First-principles data

Formula; Symmetry; System; Theory; Remark; Result; measured
AgCuSrBa; F-43m; -; HSE06; without LO-TO splitting; ω_max(Γ) 105 1/cm; -
Na2AcLuTe4; P2/m; -; r²SCAN; -; calculated lowest direct bandgap 1.836 eV; -
Co5WTi4; P4/mmm; -; PBEsol; doubtful; magnetic moment per atom 0.02 μB per atom; -
PdRb2Cl4; P4/mmm; at the lattice parameters of K2PdCl4; LAK; -; conduction-band effective mass 1.00 m_0; -
InGa3As4; P3m1; -; r²SCAN; without LO-TO splitting; ω_max(Γ) 269 1/cm; -
Al6InSb3As4; C2/m; at 4 gigapascals; HSE06; -; N(E) within ~0.4 eV of E_F 0.273 states/eV per atom; -
Sn2PbSi; P3m1; at 3 GPa; PBEsol; -; lowest zone-center optical phonon frequency (negative if imaginary) 13.36 1/cm; -
VScO4; I4_1/amd; at the lattice parameters of DyVO4; HSE03; -; calculated lowest direct bandgap 3.798 eV; unstrained VScO4 (I41/amd): optical gap 3.49 eV (77 K, lowest band of the luminescence excitation spectrum)
Al2BaSe4; I422; -; r²SCAN; -; "crystal density 4.130 g/cm³; average nearest-neighbor distance 2.544 Å; length of lattice vector a 8.125 Å; lattice parameter c 6.179 Å; ⟨d_NN⟩ (Ba site, 8-fold coordination) 3.423 Å"; Al2BaSe4 (P4/nnc): density 4.18 g/cm³ (directly measured density)
LaLi2KP2; P-3m1; -; HSE06; -; conduction-band effective mass 0.80 m_0; -
TaCo2P2; P-3m1; -; optB86b-vdW; -; cell volume per atom 13.1 Å³/atom; -
GaNi4Sc; Cmmm; -; HSEsol; -; N(E) within ~0.2 eV of E_F 0.349 states/eV per atom; -
Zn4Pb2S5Se; R3m; -; LDA; -; hole effective mass (harmonic mean over directions) 0.498 m_0; -
SrAg2S2; P-3m1; -; HSE06; -; calculated bandgap energy 1.93 eV; -
CsRbSn2O3; R-3m; -2.4% biaxial strain in the (10-10) plane; r2SCAN+D3(BJ); -; cell volume per atom 23.5 Å³/atom; -
Si5C; P-6m2; -; PET-OMAD-S (machine-learned potential); without LO-TO splitting; ω_max(Γ) 724 1/cm; -
CuC2NH2Br; P-1; -; r2SCAN+D3(BJ); -; cell volume per atom 13.3 Å³/atom; volume 13.89 Å³/atom (120 K, diffraction)
Ga2LuN3; Imm2; -; r²SCAN; -; ΔH_f -0.94 eV/atom; -
WRh; Pmma; +2.4% biaxial strain in the (010) plane, other dimensions held; PBEsol; without LO-TO splitting; ω_max(Γ) 190 1/cm; -
SnPt8; I4/mmm; -; SOGGA; -; cell volume per atom 15.3 Å³/atom; -
RbAsCl2F2; C2; -; PBEsol; -; maximum phonon frequency at Γ (simulation cell) 644.3 1/cm; -
Hg2MgTe3; Cmc2_1; -; r2SCAN+D4; -; cell volume per atom 34.5 Å³/atom; -
Ag2Hg2Sc2TeS5; P1; -; PBEsol; -; Debye temperature derived from elastic moduli 151.9 K; -
Al3YSc2N6; P3m1; -; PET-MAD-S 1.6 (machine-learned potential); -; "G_VRH 149.1 GPa; E_VRH 360.8 GPa; C11 416.2 GPa; C12 128.0 GPa; C13 70.44 GPa; C33 495.5 GPa"; -